DFT results

formula	space group	system	method	remark	result	experimental value
Ti₃Hf₂C₂N₃	Imm2	neutral Hf-on-Ti antisite (site 1 of 3), 50-atom cell, μi = μi(pure element)	r2SCAN	-	E_f -0.2 eV	-
Li₄CuNCl₂	Immm	(100) surface, 9.0 Å thick film	PBEsol+U	doubtful: so small a gap may close between the k-points	computed electronic band gap 0.0 eV	-
HfTiMoPd	P4mm	(110) surface, 9.1 Å thick film	HSE06	doubtful: it includes the strain energy of another functional's geometry	specific surface energy 2.2 J/m²	-
FeTi2O5	Cmcm	(001) surface, 20.0 Å film	r2SCAN+rVV10	-	largest atomic spin magnetic moment 3.544 μB	-
La₃Ag₂Al₄	C2/m	-	vdW-DF-C09	doubtful: it includes the strain energy of another functional's geometry	E_f -0.4 eV atom⁻¹	-
Sc₂Rh₅CuB₂	P4/mbm	neutral Cu-on-Rh antisite (4-fold site), 40 atoms/cell	HSE06	-	density of states within about 0.4 eV of the Fermi energy 0.331 states/eV per atom	-
Ag₃InGa₃	P6₃/mmc	(0001) surface, 7.1 Å thick film	PBEsol	doubtful	density of states within about 0.2 eV of the Fermi energy 0.409 states/eV per atom	-
pyrite-type GeN₂	Pa3̄	substitutional P impurity at the Ge site, substitution level 1/8	HSE06	-	computed largest energy gap near the Fermi level 2.311 eV; computed HOMO-LUMO energy gap ΔEHL 0.000 eV	-
Ni₂AuCuSn₄	P3̄m1	-	MACE-MPA-0 (machine-learned potential)	-	wavenumber of the lowest-lying optical phonon at the Brillouin zone centre (negative if imaginary) 57.95 1/cm	-
MoTlOI₄	P1	neutral I-on-Tl antisite, 28-atom cell, μi = μi(pure element)	r2SCAN+rVV10	not the ground state	E_f 2.0 eV	-
Sr₂ScSbO₆	I4/m	substitutional Ca impurity at the Sr site, substitution level 1/8	r2SCAN	-	computed largest energy gap near the Fermi level 4.487 eV; computed HOMO-LUMO energy gap ΔEHL 4.487 eV	-
Ba₂AlTe₄	P2₁/m	-	AM05	doubtful: the k-points may have missed a band edge, or a crossing of bands	density of states within about 0.4 eV of the Fermi energy 0.049 states/eV per atom	-
CeHg	Pm3̄m	-	MACE-MPA-0 (machine-learned potential)	-	E_f -0.3 eV atom⁻¹	-
Ge₂Sb₄SeTe₇	Pm	neutral Se-on-Sb antisite (site 1 of 4), 28-atom cell, μi = μi(pure element)	rVV10	-	E_f 0.9 eV	-
Hf₃ZrS₇Se	P3m1	substitutional Te impurity at the S site (site 1 of 7), substitution level 1/28	vdW-DF	doubtful: it includes the strain energy of another functional's geometry	substitutional energy 1.5 eV	-
V₄W₃Cr	P4/mmm	-	SevenNet-l3i5 (machine-learned potential)	without LO-TO splitting	maximum zone-center phonon frequency (no LO-TO splitting) 236 1/cm	-
MgZn₅Se₂Te₄	P3m1	neutral Se self-interstitial, 36-atom cell, μi = μi(pure element)	HSE06	doubtful: it includes the strain energy of another functional's geometry	E_f 1.3 eV	-
HfS3	P21/m	Y substituting for Hf, 1 in 8	HSE06+D3(BJ)	doubtful: it includes the strain energy of another functional's geometry	substitutional energy 0.7 eV	-
Sr3CaRu2O9	P21/c	Zr substituting for Sr (site 3 of 3), 1 in 12	r2SCAN0	not the ground state; doubtful: the cell isn't fully relaxed	computed largest energy gap near the Fermi level 1.125 eV; computed HOMO-LUMO energy gap ΔEHL 1.125 eV; total magnetic moment per cell 22 μB; largest atomic spin magnetic moment 1.805 μB	-
PtTeSe4	P-1	sheet, 1 layer	HSE06+D3(BJ)	-	E_vac − E_VBM 5.6 eV	-
Mg2Zn3S5	Imm2	(100) surface, 5.8 Å film	r2SCAN+D4	-	specific surface energy 0.7 J/m²	-
Rb₂Na₂Cd₂Te₃Se	Pm	-	LDA	doubtful: it includes the strain energy of another functional's geometry	ΔH_mix relative to RbNaCdTe₂ (P2/m) and RbNaCdSe₂ (P2/m) 3.895 meV per atom	-
CrMn₂Co	Fm3̄m	-	BEEF-vdW	doubtful	density of states within about 0.4 eV of the Fermi energy 0.552 states/eV per atom; spin polarisation near the Fermi level 34.52 %; largest atomic spin magnetic moment 2.905 μB	-
La5AlSe8	I-4	neutral Se vacancy (site 2 of 2), 28-atom cell	HSE06	-	computed largest energy gap near the Fermi level 0.559 eV; computed HOMO-LUMO energy gap ΔEHL 0.152 eV	-
Hf₂CSn	R3̄m	neutral C vacancy, 28-atom cell, μi = μi(pure element)	HSE06	doubtful: it includes the strain energy of another functional's geometry	E_f 3.3 eV	-
VNiSi	Pnma	(100) surface, 14.8 Å film	PBEsol	-	average distance from each atom to its closest neighbor 2.316 Å; separation of the film's two opposite outermost atomic planes 14.50 Å; smallest interatomic separation 2.211 Å	-
LiCrSe₂	R3̄m	(112̄0) surface, 14.6 Å thick film	HSE06	-	largest atomic spin magnetic moment 3.205 μB	-
Ag₅Al₃	Cm	neutral Ag vacancy (site 1 of 4), 32 atoms/cell	HSE06	-	density of states within about 0.4 eV of the Fermi energy 0.217 states/eV per atom	-
Hf₃Si₂	P4/mbm	substitutional Er impurity at the Hf site (4-fold site), 8.33% Er-doped	HSE06	doubtful: the cell isn't fully relaxed	density of states within about 0.4 eV of the Fermi energy 0.543 states/eV per atom; spin polarisation near the Fermi level -5.49 %; total magnetic moment per cell 3.921 μB; largest atomic spin magnetic moment 3.095 μB	-
K₇NbAs₄	Pmn2₁	substitutional Ca impurity at the K site (3-fold site), substitution level 1/14	r2SCAN+D3(BJ)-ATM	-	computed largest energy gap near the Fermi level 0.684 eV; computed HOMO-LUMO energy gap ΔEHL 0.581 eV	undoped K7NbAs4 (Pmn21): band gap = 1.8 eV
murdochite-type Mg₆MnO₈	-	neutral O vacancy (5-fold site), 30 atoms/cell	HSE06	-	average nearest-neighbor outward relaxation at the defect site 0.047 Å; displacement d_max of the most displaced host atom 0.156 Å	-
GeSc₂Te₄	I4̄	-	PBEsol	-	computed electronic band gap 0.3 eV	-